First-principles data

When monoclinic Ba4AgAs (#10) is calculated with HISS, the density of states within about 0.2 eV of the Fermi level is 0.689 states/eV per atom.
We ran r2SCAN+D3(BJ) on cinnabar (HgS) and found that its lattice constant a is 4.179 Å, its lattice constant c is 9.550 Å, its density is 8.025 g/cm³, its mean distance to the nearest neighbour is 2.380 Å, its shortest distance from S to its first shell of neighbours is 2.380 Å and its longest distance from S to its first shell of neighbours is 2.380 Å. As measured, it has a = 4.145, c = 9.496 Å (diffraction) and a density of 8.1 g/cm³ (trigonal, red, 293 K).
We ran HSE06 on hexagonal InN (#187) and found that its lowest optical phonon at the zone centre (negative if imaginary) is 197.3 cm⁻¹.
When orthorhombic SiSO (#24) is calculated with PET-OMAD-S (machine-learned potential), the volume is 18.3 Å³/atom.